[DFT (PBEsol)] Mg6CdZnO8 in P2/m, +0.5% biaxial strain in the (010) plane: volume = 10.0 Å³/atom
[PET-MAD-S 1.6 (machine-learned potential)] carobbiite (potassium fluoride), at 7.5 gigapascals: volume = 16.2 Å³/atom; vs experiment: KF (Fm-3m) at ambient pressure: volume 19.11 Å³/atom (diffraction)